First-principles data

Within DFT-PBEsol, the (1 0 0) surface of tetragonal TaNi3 (3.6 Å slab) is found to have a calculated band gap of 0.00 eV.
Within DFT-r2SCAN, the (0 1 0) surface of Ga4AlP4Sb (space group No. 8) (3.9 Å slab) is found to have a surface energy of 0.63 J/m2.
Within GAM, the (11-20) surface of RbScTe2 (space group No. 194) (4.3 Å slab) is found to have an electron affinity of 2.90 eV.
RbTl3Ta2S2Br10 (space group No. 25) was studied in DFT-PBEsol, where its volume equals 29.6 Å³/atom.
Within DFT-r2SCAN, the (11-20) surface of Ge3Si2C (space group No. 156) (7.3 Å slab) is found to have a surface energy of 0.67 J/m2.
Within DFT-PBEsol, gallium replacing tin (GaSn) in CaPtSn (space group No. 157) (1 in every 9 substituted) is found to have a density of states within about 0.4 eV of the Fermi level of 0.474 states/eV per atom.
A freestanding sheet of Cu2SnCl6 (space group No. 146) (1 monolayer) was studied in rVV10, where its formation energy equals -0.81 eV/atom.
Within DFT-PBEsol, the (0 1 0) surface of Au7Ag5 (space group No. 12) (4.3 Å slab) is found to have a work function of 5.06 eV.
Within r2SCAN+D3(BJ), oxygen replacing nitrogen (ON) (site 1 of 6) in In5Al3N8 (space group No. 6) (1 in every 16 substituted) is found to have a substitution energy of -2.01 eV.
NbS3-I (space group P-1) was studied in HSE06+D3(BJ), where its calculated widest gap near the Fermi level equals 0.990 eV and its calculated gap between filled and empty levels equals 0.990 eV. In the lab, NbS3 (P-1) shows a band gap of 1.0 eV (photoconduction edge).
Within DFT-PBEsol, InMnGaF6 (space group No. 149) is found to have an elastic constant C33 of 34.48 GPa, an elastic constant C44 of 10.06 GPa, a largest spin moment on one atom of 4.352 μB, a Poisson's ratio (Hill average) of 0.360, a longitudinal speed of sound in a polycrystal of 3.628 km/s and a transverse speed of sound in a polycrystal of 1.698 km/s.
Within PET-OMAD-S (machine-learned potential), selenium replacing phosphorus (SeP) (next to 2 Ga and 2 In) in In3Ga5P2Sb6 (space group No. 25) (1 in every 4 substituted) is found to have a substitution energy of -0.38 eV.